HSE06 hybrid DFT run on β-HfMo2O8 (C2/c) finished: calculated lowest direct bandgap = 4.45 eV, calculated band gap including spin-orbit coupling = 4.38 eV
HSE06 hybrid DFT run on O2 Sr1 Zn1 (Pnma) finished: calculated lowest direct bandgap = 3.90 eV [experimental value: O2 Sr1 Zn1 (Pnma): band gap = 3.95 eV (nanostructure, optical absorption edge)]
HSE06 hybrid DFT run on Ag2In2SiS6 (Cc) finished: calculated lowest direct bandgap = 2.09 eV, calculated band gap including spin-orbit coupling = 2.09 eV [experimental value: band gap = 2.41 eV (monoclinic), optical gap = 2.06 eV (single crystal, 200 K)]
HSE06 hybrid DFT run on K8SiTe3F6 (Pm-3m) finished: calculated lowest direct bandgap = 3.23 eV, calculated band gap including spin-orbit coupling = 2.96 eV, density = 2.54 g/cm3, signed distance to the hull of all other phases (positive above) = -3 meV per atom
HSE06 hybrid DFT run on PmCd2F7 (P63/mmc) (remark: 4f levels left out) finished: calculated lowest direct bandgap = 6.28 eV, calculated band gap including spin-orbit coupling = 5.80 eV
HSE06 hybrid DFT run on Mn2 Nd2 O7 (Fd-3m) (remark: 4f levels left out) finished: calculated lowest direct bandgap = 2.29 eV
HSE06 hybrid DFT run on HfZrO4 (I-4m2) finished: calculated lowest direct bandgap = 5.94 eV, calculated band gap including spin-orbit coupling = 5.69 eV
HSE06 hybrid DFT run on K4ZnAs2 (R-3m) finished: calculated lowest direct bandgap = 1.49 eV, calculated band gap including spin-orbit coupling = 1.41 eV
r2SCAN+rVV10 run on As4 Ca1 Sr2 (Fdd2) finished: calculated lowest direct bandgap = 0.95 eV
r2SCAN+rVV10 run on ordered ZnPdW1.5Mo0.5S8 (Cmm2) finished: calculated lowest direct bandgap = 1.28 eV
HSE06 hybrid DFT run on K2TaNbTe4 (P-6m2) finished: calculated lowest direct bandgap = 0.90 eV, calculated band gap including spin-orbit coupling = 0.62 eV
HSE06 hybrid DFT run on Ce2Y2UO10 (R-3m) finished: calculated lowest direct bandgap = 3.10 eV
r2SCAN meta-GGA run on S3 Sb1 Sc1 (Pnma) finished: calculated lowest direct bandgap = 1.79 eV
HSE06 hybrid DFT run on Sn5O8 (P21/c) finished: calculated lowest direct bandgap = 1.70 eV
r2SCAN+rVV10 run on Cs2ZnSnSe4 (I-42m) finished: calculated lowest direct bandgap = 2.15 eV
HSE06 hybrid DFT run on monoclinic BaCO3 (P21/m) finished: calculated lowest direct bandgap = 6.44 eV
HSE06 hybrid DFT run on Ge1 Rh1 Ta1 (F-43m) finished: calculated lowest direct bandgap = 2.25 eV
HSE06 hybrid DFT run on TiIrP (F-43m) finished: calculated lowest direct bandgap = 2.16 eV, calculated band gap including spin-orbit coupling = 1.70 eV
HSE06 hybrid DFT run on Au2 Ba1 O2 (I4_1/amd) finished: calculated lowest direct bandgap = 2.52 eV, calculated band gap including spin-orbit coupling = 1.96 eV
HSE06 hybrid DFT run on Tm2MgCS2 (P-3m1) (remark: 4f levels left out) finished: calculated lowest direct bandgap = 1.45 eV
HSE06 hybrid DFT run on Al2 Hf1 O5 (Cmcm) finished: calculated lowest direct bandgap = 6.82 eV, calculated band gap including spin-orbit coupling = 6.82 eV
HSE06 hybrid DFT run on In1 Mg2 O6 Ta1 (R3) finished: calculated lowest direct bandgap = 5.65 eV
HSE06 hybrid DFT run on KNaNb2O6 (P4mm) finished: calculated lowest direct bandgap = 3.05 eV, calculated band gap including spin-orbit coupling = 3.03 eV, density = 4.52 g/cm3, signed distance to the hull of all other phases (positive above) = 17 meV per atom [experimental value: K0.5Na0.5NbO3 (alloy, Amm2): density = 4.46 g/cm³ (hot-pressed, dense ceramic)]
HSE06 hybrid DFT run on Mo1 O14 S2 Sb2 (R-3) finished: calculated lowest direct bandgap = 3.73 eV, calculated band gap including spin-orbit coupling = 3.50 eV
HSE06 hybrid DFT run on B2 F14 Ni1 Zn2 (R-3) finished: calculated lowest direct bandgap = 3.36 eV
HSE06 hybrid DFT run on BaBe2N2 (I4/mcm) finished: calculated lowest direct bandgap = 2.39 eV
HSE06 hybrid DFT run on Ge1 In2 N4 Zn1 (I-42m) finished: calculated lowest direct bandgap = 1.53 eV, calculated band gap including spin-orbit coupling = 1.53 eV
r2SCAN meta-GGA run on Ba1 O5 Ti2 (Pnma) finished: calculated lowest direct bandgap = 3.70 eV, calculated band gap including spin-orbit coupling = 3.42 eV [experimental value: Ba1 O5 Ti2 (C2): band gap = 3.4 eV (single crystal, optical absorption edge)]
r2SCAN+U+rVV10 run on Cu4GeO6 (C2) finished: calculated lowest direct bandgap = 1.61 eV
HSE06 hybrid DFT run on ordered KTa0.5Nb0.5O3 (Pm), spin-paired calculation finished: calculated lowest direct bandgap = 3.75 eV, density = 5.81 g/cm3
HSE06 hybrid DFT run on H6 O5 Si4 (P321) finished: calculated lowest direct bandgap = 6.53 eV
HSE06 hybrid DFT run on Cs1 Si1 (I4_1/a) finished: calculated lowest direct bandgap = 1.76 eV, calculated band gap including spin-orbit coupling = 1.62 eV